DFT results

## orthorhombic SrPb2Cr3O9 (space group Fmm2)
PBE+U results
volume per atom: 12.0 A^3/atom

## monoclinic MgGeO2 (space group C2/m), under 5 GPa
rev-vdW-DF2 results
volume per atom: 11.4 A^3/atom

## orthorhombic WMoCo2 (space group Cmmm)
PBEsol results
volume per atom: 12.6 A^3/atom

## orthorhombic Cu4CoNiSn2 (space group Amm2), under uniaxial strain of +2.4% in the [001] direction
SevenNet-l3i5 (machine-learned potential) results
volume per atom: 13.8 A^3/atom

## trigonal SnGe (space group P3m1)
WC results
volume per atom: 29.3 A^3/atom

## monoclinic Li4NbCu3O8 (space group C2/m)
revPBE results
remark: doubtful
volume per atom: 10.3 A^3/atom

## monoclinic In2Ga3Sb5 (space group C2)
r²SCAN+SOC results
volume per atom: 31.3 A^3/atom

## tetragonal WReO6 (space group P4/mmm), +3% equibiaxial strain in (110)
PBE results
volume per atom: 14.4 A^3/atom

## trigonal SrAl2Si2 (space group P-3m1)
PET-MAD-S 1.6 (machine-learned potential) results
volume per atom: 22.7 A^3/atom

## hexagonal Sc2CuS3Se (space group P-6m2), under uniaxial strain of +0.75% in the [11-20] direction
LDA results
volume per atom: 20.1 A^3/atom

## Cd4SeS3 (space group P-43m)
r²SCAN+D4 results
volume per atom: 25.9 A^3/atom

## hexagonal aluminum nitride (space group P63/mmc), initial structure: NiAs type
PET-OMat-S+D3(BJ) (machine-learned potential) results
volume per atom: 8.4 A^3/atom
measured: AlN (P63mc): volume = 10.43 Å³/atom (diffraction)

## rhombohedral BaBi2HfO6 (space group R32), under 6 GPa
MACE-MPA-0 (machine-learned potential) results
volume per atom: 16.1 A^3/atom

## rhombohedral LiAgCl2 (space group R-3m)
SevenNet-0 (machine-learned potential) results
volume per atom: 19.7 A^3/atom

## monoclinic ScBAs2 (space group Cm)
MACE-MPA-0 (machine-learned potential) results
volume per atom: 17.5 A^3/atom

## monoclinic PtNi4Zn5 (space group C2/m), under uniaxial strain of -3% in the [100] direction
PBE results
volume per atom: 12.6 A^3/atom

## rhombohedral Ge9Si (space group R3m), -2.4% equibiaxial strain in (0001)
PBEsol results
volume per atom: 21.6 A^3/atom

## rhombohedral BiFeO3 (space group R3c)
PBE results
volume per atom: 12.8 A^3/atom
measured: volume = 12.40 Å³/atom (10 K, diffraction)

## tetragonal B2PN (space group P-4m2)
RPBE results
volume per atom: 8.9 A^3/atom

## monoclinic Cu2H2OS (space group Pm), under uniaxial strain of -0.8% in the [010] direction
PET-OMat-S+D3(BJ) (machine-learned potential) results
remark: doubtful: it relaxed to a cell whose proportions differ from the given one's by over 8%
volume per atom: 10.7 A^3/atom

## trigonal Au2SrSnO4 (space group P-3m1)
PBE results
volume per atom: 18.0 A^3/atom

## Sn2SiC (space group P-6m2)
LDA results
volume per atom: 23.6 A^3/atom

## tetragonal Ca2HfZrO6 (space group I4/m)
SevenNet-0 (machine-learned potential) results
volume per atom: 13.4 A^3/atom

## Ca2Cu6P5 (space group I4/mmm), -1% biaxial strain in the (001) plane
PET-OMat-S (machine-learned potential) results
volume per atom: 15.0 A^3/atom

## orthorhombic titanium monosilicide (space group Cmmm), +1.5% equibiaxial strain in (001)
PBE results
volume per atom: 14.8 A^3/atom

## hexagonal In2GaAlO6 (space group P-6m2), +2% equibiaxial strain in (0001)
r²SCAN results
volume per atom: 11.4 A^3/atom

## PbSnO3 (space group P4mm)
PBEsol results
volume per atom: 13.8 A^3/atom
measured: PbSnO3 (Fd-3m): volume = 15.39 Å³/atom (diffraction)

## AlBNAs (space group P3m1)
LDA results
volume per atom: 13.5 A^3/atom

## hexagonal TiTa (space group P-6m2)
PET-OMAD-S (machine-learned potential) results
volume per atom: 17.4 A^3/atom

## monoclinic niobia (space group P2/m)
PBE results
volume per atom: 14.1 A^3/atom
measured: Nb2O5 (C2/c): volume = 11.91 Å³/atom (diffraction)

## cubic LiCdBi (space group F-43m)
vdW-DF-cx results
volume per atom: 26.4 A^3/atom

## orthorhombic W4PtSi7 (space group Amm2), under 4 GPa
PBEsol results
volume per atom: 13.5 A^3/atom